DFT results

Calculations on a (100)-oriented TaMo surface in #12 (4.0-Å-thick slab) with r2SCAN yield a work function of 4.2 eV.
Calculations on a neutral Ar interstitial in NaCuZr2F11 in P-1 (30-atom cell, from the pure elements) with PBEsol yield an E_form of 1.5 eV.
With LDA+SOC, we obtain for FeCoB2 in #38 a total magnetic moment per atom of 0.1 μB per atom.
With r2SCAN, we obtain for N at the O position (3-fold site) in PdTeO3 in #11 (site fraction 1/18) a M_tot per cell of 1 μB and a maximum local spin moment of 0.445 μB.
Calculations on a (001)-oriented Sc2SbSe surface in #62 (13.4-Å-thick slab) with optB88-vdW yield a density of states within about 0.2 eV of the Fermi energy of 0.884 states/eV per atom.
Calculations on Bi at the Se position in chalcopyrite CuBSe2 (25% Bi doping) with HSE06 yield a calculated largest energy gap near the Fermi level of 1.321 eV and a calculated HOMO-LUMO energy gap ΔEHL of 0.000 eV.
Calculations on AgZnPS2O2 in #5 with LDA (remark: doubtful: it includes the strain energy of another functional's geometry) yield a mixing energy relative to AgZnPO4 and AgZnPS4 in the I-4 structure of 13.43 meV/atom.
With LDA, we obtain for a neutral Rb monovacancy in RbCrI3 in #2 (30-atom simulation cell) a M_tot per cell of 23 μB and a maximum local spin moment of 3.938 μB.
With r²SCAN+D3(BJ)-ATM, we obtain for Zn8AgSe9 in Cm (middle pair) (remark: doubtful) a pair interaction energy E_int (negative values indicate attraction) of -0.069 eV.
With rVV10, we obtain for a neutral I-on-Cl antisite in ZrI2Cl in Amm2 (32-atom cell, from the pure elements) an E_form of 0.8 eV.
With PET-MAD-S 1.6 (machine-learned potential), we obtain for a (001)-oriented Ag6Al surface in #139 (13.5-Å-thick slab) a surface formation energy of 1.0 J/m^2.
With HSE12, we obtain for the (110) face of BaCrO4 (barium chromate) in #141 (11.1-Å-thick slab) a calculated smallest direct gap of 4.401 eV. In experiments on bulk BaCrO4 (Pnma), the band gap is 2.63 eV (powder, UV-visible diffuse reflectance).
Calculations on a (100)-oriented LaNiSiN surface in #129 (9.5-Å-thick slab) with r²SCAN+rVV10 yield a density of states within about 0.2 eV of the Fermi energy of 0.502 states/eV per atom.
Calculations on NaRhSe2 in #166 with PBEsol yield an average volume per atom of 20 Å^3/atom.
Calculations on InGa3N4 in R3m with HSE06 yield a cell parameter a of 3.265 Å and a lattice parameter c of 32.19 Å.
With r2SCAN, we obtain for the (100) surface of LaPt2B2C in I4/mmm (5.8 Å film) a calculated energy gap of 0.0 eV. In the lab, bulk LaPt2B2C (LuNi2B2C type, I4/mmm) shows a band gap of 0 eV (a metal, no gap).
Calculations on a (100)-oriented Sc5SbSe5 surface in #12 (11.5-Å-thick slab) with MACE-MPA-0 (machine-learned potential) yield a surface formation energy of 1.0 J/m^2.
With HSE06+D3, we obtain for a sheet of ScSb5Se6Te3 in Cm (1 layer) (remark: doubtful) an ionization potential of 5.0 eV.
With HSE06, we obtain for B at the Al position in CaTi2O4-type magnesium aluminate (site fraction 1/12) a cell parameter a of 2.759 Å, a unit-cell parameter b of 9.187 Å, a lattice parameter c of 9.427 Å, an average distance from the dopant site to its 6 nearest neighbors of 2.013 Å and a relative change in volume per atom of 0.549 %.
Calculations on As substituting for S (5-fold site) in Na2GeS3 in P21/c (1 in 12) with HSE06 yield a cell parameter a of 6.980 Å, a unit-cell parameter b of 15.65 Å, a lattice parameter c of 5.826 Å, an average distance from the impurity site to its closest neighbour of 2.359 Å and a relative change in volume per atom of 1.930 %.
Calculations on Sc at the Ti position in a sheet of HfZrTi2S8 (site fraction 1/6) with PBEsol (remark: doubtful) yield a work function of 6.4 eV.
Calculations on a (001)-oriented Ca5Pt2 surface in #15 (11.2-Å-thick slab) with r2SCAN yield a density of states within about 0.2 eV of the Fermi energy of 0.487 states/eV per atom.
Calculations on Ag at the Pt position (next to 8 Nb and 4 Pt) in Nb2Pt3 in #12 (site fraction 1/21) with SevenNet-0 (machine-learned potential) yield a substitutional energy of 1.8 eV.
With HSEsol, we obtain for Ba2LaRuO6 in #148 (remark: not the ground state; doubtful: a hybrid seldom loses a moment, so this one has probably kept a false state from its start) a calculated largest energy gap near the Fermi level of 2.023 eV, a calculated HOMO-LUMO energy gap ΔEHL of 2.023 eV and a maximum local spin moment of 0.000 μB. When Ba2LaRuO6 (P-1) is measured, the ordered moment is 1.96 μB (powder, for Ru, neutron diffraction).
With LDA, we obtain for a neutral Ti monovacancy in TiV2NiSi2 in #166 (24-atom simulation cell) a density of states within about 0.4 eV of the Fermi energy of 1.220 states/eV per atom.
With B1WC, we obtain for NaAgF6 in #148 a calculated largest energy gap near the Fermi level of 3.281 eV and a calculated HOMO-LUMO energy gap ΔEHL of 3.281 eV.
Calculations on AgCo4MnTe8 in F-43m with MACE-MPA-0 (machine-learned potential) yield a Poisson's ratio (Voigt–Reuss–Hill average) of 0.327, an isotropic aggregate VP of 3.449 km s⁻¹, a transverse sound velocity vt of the polycrystalline aggregate of 1.748 km s⁻¹ and a Debye temperature derived from elastic moduli of 203.9 K.
Calculations on the (11-20) surface of Hf4InGaN2 in P-6m2 (6.4 Å film) with HISS yield a density of states within about 0.2 eV of the Fermi energy of 0.324 states/eV per atom.
With r²SCAN+rVV10, we obtain for Al at the C position in rhombohedral β-CuCNS (site fraction 1/13) a M_tot per cell of 1 μB and a maximum local spin moment of 0.460 μB.
With PET-OMAD-S (machine-learned potential), we obtain for LaGa3Al in #107 (remark: doubtful: it relaxed to a cell whose proportions differ from the given one's by over 8%) a C11 of 68.37 GPa, a C12 of 81.73 GPa, a C13 of 36.81 GPa, a C33 of 127.7 GPa and a C44 of 0.13 GPa.
Calculations on a (010)-oriented VPd6Cu5 surface in #65 (17.5-Å-thick slab) with r2SCAN yield an average nearest-neighbor distance of 2.578 Å, a distance between the top and bottom atomic planes of the slab of 15.76 Å and a shortest nearest-neighbor distance of 2.524 Å.
Calculations on an isolated sheet of Mg2VBr6 in #12 (1 ML) with LDA yield a maximum local spin moment of 2.536 μB.